Crystal  Symmetry  System  Method  Remark  Atomic volume [Å³ per atom]  measured
stannite-type Cu2CdSnS4  -  -  PET-OMat-S (machine-learned potential)  -  21.7  -
Pb  Fm-3m  -  PBE  -  32.2  volume = 30.33 Å³/atom (diffraction)
C2 Ge2 Si3 Ta1  Cmm2  -  PET-MAD-S 1.6 (machine-learned potential)  -  15.7  -
Ge1 Hf2 Si2 Zr1  Cmmm  at 15 gigapascals  PBE  -  16.4  -
Si2 Ta1 Zr1  Pmc2_1  -  PBE  -  16.5  -
AuAg9InSn  P4mm  +1% uniaxial strain along [001]  PBEsol  -  17.5  -
Cr1 Mo7 N8  P3m1  biaxial ε_∥ = +1.2%, (0001) plane  BLYP  -  10.6  -
Co1 Ni3 Si8  Pm-3m  biaxial ε_∥ = -0.5%, (001) plane  GFN1-xTB (tight binding)  -  14.5  -
F8 Ge1 Sn1  C2/m  -  PBE+D3(BJ)  doubtful  13.1  -
Si3 Sn2  Cm  biaxial ε_∥ = -1%, (001) plane  LDA  -  24.8  -
As1 B2 Sb1  P-4m2  -  PBEsol  -  15.7  -
ZrTaN2  P-3m1  -  PET-OMat-S (machine-learned potential)  -  11.8  -
WMoTe4  P-6m2  -1.6% uniaxial strain along [1-100]  rVV10  -  26.4  -
Mo1 S1 Se1  P-6m2  -  PET-MAD-S 1.6+D3(BJ) (machine-learned potential)  -  19.2  -
Mg2 Se3 Te1 Zn2  Fmm2  biaxial ε_∥ = -0.75%, (001) plane  SevenNet-0 (machine-learned potential)  -  26.6  -
willemite-II Si3N4  I-43d  at 4 gigapascals  GFN1-xTB (tight binding)  -  10.2  Si3N4 (P63/m) at ambient pressure: volume = 10.39 Å³/atom (200 K, diffraction)
Au1 Br1  Fm-3m  -  PET-MAD-S 1.6 (machine-learned potential)  -  24.0  Au1 Br1 (I41/amd): volume = 27.85 Å³/atom (diffraction)
Ge1 O4 Sn1  P2_1/c  -  PET-MAD-S 1.6 (machine-learned potential)  -  10.6  -
N2 Re3 S3  P-62m  -  PET-OMAD-S (machine-learned potential)  -  12.4  -
orthorhombic tridymite (SiO2)  C222_1  -  non-SCC DFTB (tight binding)  -  13.9  volume = 15.08 Å³/atom (diffraction)
Cd1 S1 Se2 Zn2  P3m1  at 1.5 gigapascals  SevenNet-0 (machine-learned potential)  -  23.8  -
N5 Ti2 V2 Zr1  Immm  biaxial ε_∥ = +0.5%, (001) plane  PBE  -  9.9  -
O8 Si3 Ti1  P3  at 1.5 gigapascals  PBEsol  -  16.6  -
Ga3AlAs4  Cm  -  PBEsol  -  22.7  -
Co6 Ta1 V1  P-6m2  at 4 gigapascals  r2SCAN  -  11.0  -
MoTiN2  C2  -  PBEsol  -  9.6  -
B12 Gd1 La1  Fm-3m  uniaxial strain ε = +1% along [110]  PBEsol  -  10.0  -
Co6 Nb1 Ta1  P-6m2  -  SevenNet-0 (machine-learned potential)  -  12.0  -
cubic NbN  -  at 1.5 gigapascals  PBEsol  -  10.4  NbN (Fm-3m) at ambient pressure: volume = 10.52 Å³/atom (diffraction)
Al3PAsSb  P3m1  -  PET-OMAD-S (machine-learned potential)  -  23.9  -
Mn1 P1 V1  P4/nmm  biaxial ε_∥ = +3%, (110) plane  MACE-MPA-0 (machine-learned potential)  -  12.3  -
alpha-Ta  -  -  LDA  -  17.2  volume = 18.06 Å³/atom (diffraction)